Task: estimate the PBE+D3(BJ) result for In3GaTeSe3 in Pm (-0.75% biaxial strain parallel to (001)).
Answer: volume per atom 29.1 Å^3/atom

Q: What does SCAN give for C14 ScRu2?
A: The volume per atom is 16.0 Å^3/atom.

Q: What does LDA give for NiSb in P6_3/mmc (from an initial WZ structure)?
A: The volume per atom is 19.7 Å^3/atom.

Q: What does PBE give for ScCuMn2S4 in P4/mmm?
A: The volume per atom is 16.1 Å^3/atom.

Task: estimate the PBE result for Ga3NPAs in P3m1.
Answer: volume per atom 18.6 Å^3/atom

Q: What does WC give for simple cubic Sb (P = 0.5 GPa)?
A: The volume per atom is 28.5 Å^3/atom.
Experiment gives Sb (Pm-3m) at ambient pressure a volume of 31.55 Å³/atom (diffraction).

Task: estimate the MEAM (force field) result for FePd in R-3m.
Answer: volume per atom 13.7 Å^3/atom

Q: What does PET-OMAD-S+D3(BJ) (machine-learned potential) give for SbGaSe2Te in R3m?
A: The volume per atom is 23.9 Å^3/atom.

Task: estimate the MACE-MPA-0 (machine-learned potential) result for CsCl-type HfOs.
Answer: volume per atom 17.2 Å^3/atom
Experimentally, it has a volume of 16.99 Å³/atom (diffraction).

Task: estimate the PET-OMAD-S (machine-learned potential) result for TaNb2P3 in Fdd2.
Answer: volume per atom 15.5 Å^3/atom

Q: What does MACE-MPA-0 (machine-learned potential) give for MnFePtNi in Pmmm?
A: The volume per atom is 13.1 Å^3/atom.

Q: What does PBE+D3(BJ) give for Bi2SSeTe in P2/m?
A: The volume per atom is 29.0 Å^3/atom.